{"formula": "orthorhombic CuPd2Ti2", "sg": "Cmcm, No. 63", "case": "(001) slab", "xc": "DFT (r2SCAN)", "specific surface energy [J/m2]": 1.66}
{"formula": "rhombohedral LiO6SbTe", "sg": "R3, No. 146", "xc": "hybrid DFT (HSE06)", "calculated direct band gap [eV]": 3.23}
{"formula": "Li2HfTeO6", "sg": "R3", "xc": "hybrid DFT (HSE06)", "calculated energy gap [eV]": 5.11, "experiment": "band gap = 3.98 eV (powder)"}
{"formula": "orthorhombic Ir3SiZn2", "sg": "Cmmm, No. 65", "xc": "DFT (r2SCAN)", "shear modulus [GPa]": 106, "Young's modulus of elasticity [GPa]": 278}
{"formula": "rhombohedral F6SiSr", "sg": "R-3m, No. 166", "xc": "the RPA on formation and cohesion (on r²SCAN's orbitals)", "RPA cohesive energy [eV/atom]": 5.04, "formation energy in the random phase approximation [eV/atom]": -3.75}
{"formula": "tetragonal Cu2SnTh2", "sg": "P4/mbm, No. 127", "xc": "r²SCAN+rVV10", "shear modulus [GPa]": 32, "Young's modulus of elasticity [GPa]": 86}
{"formula": "LiCu3Si", "sg": "Cmcm", "xc": "DFT (r2SCAN)", "net spin moment [μ_B/atom]": 0.00}
{"formula": "ScSbTe", "sg": "Pnma", "xc": "vdW-DF-cx", "V/N [Å³/atom]": 24.7}
{"formula": "cubic CaO4Pd3", "sg": "Pm-3n, No. 223", "xc": "DFT (r2SCAN)", "calculated energy gap [eV]": 0.00, "experiment": "band gap = 0.12 eV (NaPt3O4-type, optical spectroscopy)"}
{"formula": "LiNbO3-type MnO3Ti", "xc": "r²SCAN+U", "ideal shear strength on the (001) plane along the a axis [GPa]": 7.28, "critical shear strain γc at peak stress [%]": 22}
{"formula": "cubic GeMg2O4", "sg": "Fd-3m, No. 227", "xc": "DFT (r2SCAN)", "mean linear thermal expansion coefficient at 300 K within the full quasi-harmonic approximation (r2SCAN) [ppm/°C]": 6.9, "absolute ratio of negative- to positive-Grüneisen mode contributions to thermal expansion at 300 K, calculated with r²SCAN [%]": 0.00}
{"formula": "rhombohedral CdInPS", "sg": "R3m, No. 160", "xc": "DFT (r2SCAN)", "shear modulus [GPa]": 26, "Young's modulus of elasticity [GPa]": 68}